Calculated properties

rev-vdW-DF2 gives monoclinic PS₃F in Pc, No. 7 (+3.6% biaxial strain in the (100) plane) a volume of 24 A^3/atom.
HSE06 predicts that trigonal Zr₄Si₂CN in P3̄m1, No. 164 has a formation energy of -1.1 eV atom⁻¹.
MS2 gives monoclinic ZrTaW₂C₄ in C2/m, No. 12 (at 4.5 GPa) a DOS within ~0.2 eV of EF of 0.229 states/eV per atom.
MACE-MPA-0 (machine-learned potential) predicts that cubic ZrCoPtAl in F4̄3m, No. 216 has a lowest zone-center optical phonon frequency (negative if imaginary) of 90.29 cm⁻¹.
r2SCAN predicts that YNi4Cd in F-43m has a volume of 14 A^3/atom.
r2SCAN gives rhombohedral HgPb₄SSe₄ in R3m, No. 160 a formation energy of -0.4 eV atom⁻¹.
Experimentally, MgY (Pm-3m) has a bulk modulus of 42 GPa (Voigt average from measured stiffnesses). HSE06 gives CsCl-type MgY a bulk modulus of 44 GPa.
In the lab, Cu2TlSe2 (I4/mmm) shows a formation enthalpy of -118.6 kJ/mol (298 K, EMF of cells with a Cu+ solid electrolyte). PBEsol predicts that tetragonal Cu₂TlSe₂ in I4/mmm, No. 139 has a formation energy of -0.2 eV atom⁻¹.